compound & symmetry & measured & method & resistivity at 300 K [μΩ cm] \\
\hline
ThRhGa intermetallic & P$\bar{6}$2m & - & DFT (r2SCAN) & 50 \\
calcium rhodium boride CaRh$_2$B$_2$ & Fddd & - & DFT (r2SCAN) & 39 \\
Zr2SiSb3 & P-4m2 & - & DFT (r2SCAN) & 30 \\
strontium rhodium phosphide SrRh$_2$P$_2$ & I4/mmm & - & DFT (r2SCAN) & 38 \\
BaCo$_2$Al$_9$ intermetallic & P6/mmm & resistivity = 16 μΩ cm (hexagonal BaFe2Al9 type, single crystal, along c, 300 K, four-probe resistance) & DFT (r2SCAN) & 14 \\
strontium palladium silicide SrPd$_2$Si$_2$ & I4/mmm & - & DFT (PBEsol) & 22 \\
lanthanum silver silicide LaAg$_2$Si$_2$ & I4/mmm & - & DFT (PBEsol) & 13 \\
Lu$_2$Ni$_2$Sn intermetallic & Immm & - & DFT (r2SCAN) & 28 \\
scandium platinum gold antimonide Sc$_2$PtAuSb$_2$ & P$\bar{4}$m2 & - & DFT (r2SCAN) & 123 \\
Y2P & R-3m & - & DFT (r2SCAN) & 38 \\
NiPtZn$_2$ intermetallic & Pmmm & - & DFT (PBEsol) & 4 \\
CaIrIn$_4$ intermetallic & Pmma & - & DFT (r2SCAN) & 20 \\
rubidium nickel phosphide RbNi$_2$P$_2$ & I4/mmm & - & DFT (r2SCAN) & 29 \\
BaIr2Ge2 & I4/mmm & - & DFT (r2SCAN) & 24 \\
Zr$_2$ZnGa$_5$ intermetallic & I4/mmm & - & DFT (r2SCAN) & 14 \\
HfZrZnN & Cmcm & - & DFT (PBEsol) & 57 \\